1. MgHf2N3I(110) surface in P4/mmm, 9.0 Å thin film: PET-OMat-S (machine-learned potential) surface formation energy 0.45 J m-2
2. Co2HfSi2(100) surface in I4/mmm, 9.3 Å thin film: GGA-PBE calculated band-gap energy 0.00 eV
3. AgIn in P-6m2, (11-20) surface, 7.9 Å film: GGA-PBEsol workfunction 4.11 eV
4. Sb2Ge3O9 in P63/m: MACE-MPA-0+D3(BJ) (machine-learned potential) atomic volume 15.3 Å³ per atom; vs experimental value: volume = 14.83 Å³/atom (diffraction)
5. CdZn2Se3 in Imm2, (010) surface, 18.7 Å film: PBE0@PBE ionisation energy 6.71 eV
6. ordered Sn0.5Ge0.5(11-20) surface in P3m1, film thickness: 4.3 Å, termination: H: GGA-PBEsol distance between the slab's top and bottom atomic planes, not counting H 2.375 Å, minimum pair distance r_min (H atoms omitted) 2.440 Å
7. orthorhombic nickel germanide(100) surface in Pnma, 10.6 Å thin film: GGA-PBEsol average nearest-neighbor distance ⟨dNN⟩ 2.343 Å, distance between the top and bottom atomic planes of the slab 9.819 Å, minimum interatomic distance 2.305 Å
8. cadmium selenide (CdSe) in Fm-3m: GGA-PBEsol (remark: doubtful) D(E) averaged from about 0.2 eV below to about 0.2 eV above EF 0.199 states/eV per atom
9. AuPS4(100) surface in I-4, 16.4 Å thin film: GGA-PBE calculated band-gap energy 0.26 eV
10. Mn2CoNi in P4/mmm, (110) surface, 6.1 Å film: CHGNet 0.3.0 (machine-learned potential) surface formation energy 1.29 J m-2
11. Al2GeSiO7(010) surface in Cm, 7.8 Å thin film: rigid-ion Morse (force field) surface formation energy 2.41 J m-2
12. CoFe in P-6m2: GGA-PBEsol (remark: doubtful) D(E) averaged from about 0.2 eV below to about 0.2 eV above EF 1.807 states/eV per atom, average Fermi velocity 2.423 10⁵ m/s